Q: What does DFT (LDA) give for AgCu₂Sr₃As₃ (R32, no. 155) (remark: doubtful: it includes the strain energy of another functional's geometry)?
A: The energy of formation is -0.79 eV per atom.

Task: estimate the Stillinger-Weber (force field) result for Zn₃Hg₂S₂Te₃ (R3m, no. 160) ((101̄0)-plane biaxial strain: -0.5%).
Answer: volume 26.5 Å³ per atom

Task: estimate the rev-vdW-DF2 result for Cd₂RuSc₂ (I4/mmm, no. 139).
Answer: energy of formation -0.44 eV per atom

Task: estimate the DFT (r2SCAN) result for cubic zinc sulfide (remark: doubtful).
Answer: mean lattice thermal conductivity at 300 K 35.67 W/(m K)
Measurements on it find a thermal conductivity of 27 W/(m K) (300 K).

Q: What does PBE0@PBE give for TlLuSe₂ (R3̄m, no. 166)?
A: The calculated smallest direct gap is 3.054 eV.

Q: What does DFT-PBEsol give for Zn₃BeO₄ (I4̄2m, no. 121)?
A: The lowest optical phonon at the zone centre (negative if imaginary) is 138.2 cm⁻¹, the mean electronic relative permittivity is 4.365, the long-wavelength refractive index (mean over directions) is 2.089 and the birefringence (extraordinary less ordinary index) is -0.004.

Task: estimate the AM05 result for RaTe₂ (C2/c, no. 15).
Answer: volume 42.8 Å³ per atom

Task: estimate the OFR2 result for Mg2In (I4/mmm).
Answer: calculated band gap 0.00 eV
Measurements on Mg2In (P-62m) find a band gap of 0 eV (a metal, no gap).

Q: What does optPBE-vdW give for ordered Si₂.₅Ge₁.₅C (R3m, no. 160) (at 4 GPa)?
A: The density of states within about 0.2 eV of the Fermi level is 0.136 states/eV per atom.

Task: estimate the SOGGA result for Au2CdZn (P4/mmm).
Answer: volume 16.6 Å³ per atom

Q: What does mBJ give for zinc silicon nitride (ZnSiN₂) (R3̄m, no. 166)?
A: The calculated band gap is 3.65 eV.

Task: estimate the r2SCAN+D4 result for In₅AlP₄Bi₂ (P3m1, no. 156).
Answer: volume 28.3 Å³ per atom

Task: estimate the MACE-MPA-0 (machine-learned potential) result for ordered Sn₀.₆Si₀.₃Ge₀.₁ (R3m, no. 160).
Answer: volume 29.1 Å³ per atom

Task: estimate the vdW-DF-C09 result for MgCdSTe (P3m1).
Answer: volume 28.5 Å³ per atom

Task: estimate the DFT-PBEsol result for lithium tetraselenophosphate (Li₃PSe₄) (P4̄3m, no. 215).
Answer: lowest optical phonon at the zone centre (negative if imaginary) 50.22 cm⁻¹, mean electronic relative permittivity 3.210, long-wavelength refractive index (mean over directions) 1.792 and birefringence (extraordinary less ordinary index) 0.000

Q: What does PET-OMat-S (machine-learned potential) give for AgCuScY (F4̄3m, no. 216) (remark: without LO-TO splitting)?
A: The top optical phonon is 180 cm⁻¹.